Calculated properties

Q: What does HSE06 give for rhombohedral Al2 B2 Ga1 P5 in R3m?
A: The calculated electronic band gap is 1.37 eV.

Task: estimate the LDA result for tetragonal Cd1 S2 Zn1 in P-4m2.
Answer: calculated electronic band gap 1.23 eV

Task: estimate the HSE06@PBE result for the (11-20) surface plane of trigonal Cd1 Se2 Zn1 in P3m1 (8.4 Å film).
Answer: calculated electronic band gap 2.51 eV
As measured, bulk Cd1 Se2 Zn1 (alloy, F-43m) has a band gap of 2.1 eV (experimental value quoted from Adachi's 2009 compilation).

Q: What does HSE06 give for the (010) surface plane of monoclinic HfO2 (10.3 Å film) (remark: doubtful: the cell's symmetry or starting geometry may have kept it from a lower structure)?
A: The calculated electronic band gap is 2.95 eV.
As measured, bulk HfO2 (monoclinic, P21/c) has a band gap of 5.8 eV.

Q: What does HSE06@PBE give for the (10-10) surface plane of rhombohedral Ge1 Si1 in R-3m (5.7 Å film, hydrogen-capped)?
A: The calculated electronic band gap is 2.34 eV.
Experimentally, Si0.5Ge0.5 (alloy, amorphous) has an optical gap of 1.43 eV (film, hydrogenated a-Si,Ge:H, about 50 at.% Ge, magnetron sputtered, Tauc plot).

Task: estimate the HSE06+D3(BJ) result for CdI2-type MgI2 in P-3m1.
Answer: calculated electronic band gap 4.45 eV

Q: What does r2SCAN give for the (11-20) surface plane of rhombohedral Al1 Ga3 In1 P5 in R3m (3.9 Å film)?
A: The calculated electronic band gap is 2.27 eV.

Q: What does PBE give for the (010) surface of BiSb3S2Te4 in Cm (4.2 Å film)?
A: The calculated electronic band gap is 1.47 eV.

Q: What does revPBE give for the (100) surface plane of orthorhombic Pb4 Se1 Sn1 Te4 in Imm2 (4.6 Å film)?
A: The calculated electronic band gap is 1.05 eV.

Q: What does HSE06@PBE give for a sheet of CdZnCl4?
A: The calculated electronic band gap is 5.39 eV.

Q: What does r2SCAN give for the (11-20) surface plane of akimotoite (MgSiO3) in R-3 (7.1 Å film)?
A: The calculated electronic band gap is 4.21 eV.
Experiment gives bulk MgSiO3 (enstatite, Pbca) a band gap of 8.8 eV (300 K, normal-incidence specular reflectance).

Q: What does r²SCAN+D3(BJ) give for a free-standing 2D crystal of rhombohedral Bi1 Sb1 Te3 in R3m (2 layers)?
A: The calculated electronic band gap is 0.72 eV.

Task: estimate the PBEsol result for the (11-20) surface of BaHfO2 in R3m (3.7 Å film).
Answer: calculated electronic band gap 0.00 eV

Q: What does PBE+D3 give for the (010) surface plane of orthorhombic Al1 As2 In2 Sb1 in Imm2 (4.3 Å film)?
A: The calculated electronic band gap is 1.11 eV.

Task: estimate the PBE+D3 result for the (010) surface of In3AsSb2 in Imm2 (13.8 Å film).
Answer: calculated electronic band gap 0.27 eV

Task: estimate the PBEsol result for the (010) surface plane of orthorhombic Co2 Mo1 Si2 Ti1 in Pmc21 (13.8 Å film).
Answer: calculated electronic band gap 0.00 eV

Task: estimate the LDA result for a free-standing 2D crystal of trigonal Mo1 S1 Se1 in P-3m1 (3 layers).
Answer: calculated electronic band gap 0.65 eV
Measurements on Mo1 S1 Se1 (P3m1) find an optical gap of 1.68 eV (film, 1 layer, photoluminescence).

Task: estimate the HSE06 result for the (100) surface plane of monoclinic O3 Sc2 in C2/m (16.9 Å film).
Answer: calculated electronic band gap 5.53 eV
As measured, bulk O3 Sc2 (Ia-3) has a band gap of 6.0 eV (approximate).

Q: What does HSE06@PBE give for monoclinic Al1 Ga3 In2 P6 in Pm?
A: The calculated electronic band gap is 1.82 eV.

Task: estimate the PBEsol result for trigonal C3 Nb1 Si2 in P3m1.
Answer: calculated electronic band gap 0.00 eV

Q: What does PBE give for Mg2AlTaO6 in Fm-3m?
A: The calculated electronic band gap is 1.56 eV.

Task: estimate the PBEsol result for a (110) film of AlAs (about 10 Å thick).
Answer: calculated electronic band gap 0.75 eV

Task: estimate the r²SCAN+rVV10 result for monoclinic Hf2 S3 Se2 Sn2 Te3 in Pm.
Answer: calculated electronic band gap 0.00 eV

Q: What does HSE06@PBE give for the (0001) surface plane of hexagonal GeO2 (11.4 Å film)?
A: The calculated electronic band gap is 5.24 eV.
As measured, bulk GeO2 (hexagonal, quartz type, P3121) has a band gap of 6.6 eV.